Calculated properties

Compound	Symmetry	measured	Functional	Cell volume per atom [Å³/atom]
V3N2	Pmn21	-	PBEsol	9.5
yttrium boride (YB)	R3̄m, #166	-	r²SCAN+D4	17.1
rock-salt BaTe	Fm3̄m, #225	volume = 42.62 Å³/atom (diffraction)	HSE06	43.8
silver zinc aluminum selenide (AgZn₂AlSe₄)	I4̄2m, #121	-	r²SCAN+rVV10	23.4
Ta-Os compound Ta₈Os	I4/mmm, #139	-	r²SCAN+rVV10	17.3
CdZn3S4	I-42m	-	r2SCAN	20.9
tungsten silicide (WSi)	P2₁3, #198	-	r2SCAN	14.3
Ag1 P1 S1	Pnma, #62	-	r²SCAN+U	20.8
vanadium manganese phosphide (VMnP)	Pnma, #62	-	r2SCAN	11.9
Ge5 Te6	R3̄m, #166	-	HSEsol	26.4
K-Pd-Tl compound KPd₄Tl₆	I4̄2m, #121	-	r2SCAN	24.4
CdInSbTe	Pmn21	-	r2SCAN	35.3